First-principles data

Formula & Space group & System & Functional & Result & observed \\
\hline
orthorhombic CdO4U(010) & Cmmm & 10.6 Å film & r²SCAN & surface energy σ 0.42 J/m² & - \\
monoclinic CaMgN3Ta & P2_1/m & neutral H interstitial, 24-atom cell & GGA-PBEsol & theoretical largest energy gap near the Fermi level 0.821 eV; theoretical HOMO-LUMO gap 0.000 eV & - \\
hexagonal N2NbY & P6_3/mmc & - & PBEsol+DMFT & largest local d moment surviving at long times in the paramagnet 0.000 μB; max. d-shell μ_inst 1.581 μB & - \\
orthorhombic Cd3Mg2Te5(100) & Imm2 & 9.2 Å film & HISS & theoretical minimum direct band gap 2.975 eV & Cd0.6Mg0.4Te (alloy, F-43m): band gap = 2.35 eV (film, 5 K) \\